Calculated properties

Within vdW-DF3-opt2, spinel iron thiochromite in Fd-3m is found to have a unit-cell parameter a of 9.802 Å. Experimentally, FeCr2S4 (Fd-3m) has a = 9.989 Å (spinel). CuLa3GeSe7 in P63 was studied in vdW-DF2, where its unit-cell parameter a equals 11.074 Å and its lattice parameter c equals 6.440 Å. When it is measured, a = 10.62 Å (hexagonal). double perovskite WCoBa2O6 was studied in r2SCAN+rVV10 (remark: in its own antiferromagnetic order), where its net spin moment equals 0.00 Bohr magnetons per atom. Experiment gives it a saturation moment per atom of 0.21 μB (in a saturating field, 1.6 K, pulsed-field magnetization). Ag2Lu in I4/mmm was studied in GGA-PBEsol, where its ΔHf equals -0.34 eV/atom. NiCeC2 in Amm2 was studied in r2SCANh, where its μ_spin(Ce) equals 1.01 μB. In experiments on it, the ordered moment is 0.25 μB (orthorhombic NiCeC2 type, for Ce, neutron diffraction). Within r2SCAN+rVV10, Reuss's bound, as under hydrostatic pressure, alpha-BeH2 in Ibam is found to have a bulk modulus K of 28 GPa. CdTbCsSe3 in Cmcm (on the r2SCAN+rVV10 structure) was studied in r2SCAN+U, with Tb³⁺ and U = 5 eV, where its theoretical Eg equals 2.48 eV. In the lab, CdTbCsSe3 (Cmcm) shows a band gap of 2.6 eV (single crystal, (001) face). zinc-blende magnesium monosulfide was studied in optB88-vdW, where its unit-cell parameter a equals 5.674 Å. In experiments on it, a = 5.62 Å (zincblende). Within GGA-PBE, alpha-trimagnesium dibismuthide is found to have a volume of 28.6 Å3/atom. SnZrS3 in Pnma was studied in r2SCANh, where its volume equals 25.0 Å3/atom. Measurements on it find a volume of 23.63 Å³/atom (295 K, diffraction). rock-salt lead monotelluride was studied in GGA-PBE, where its theoretical Eg equals 0.83 eV. Experiment gives it a band gap of 0.31 eV (rock salt, 300 K). Within HSEsol, In2La2BaS7 in Pbam is found to have a unit-cell parameter a of 11.506 Å, a lattice constant b of 12.310 Å and a lattice parameter c of 4.041 Å.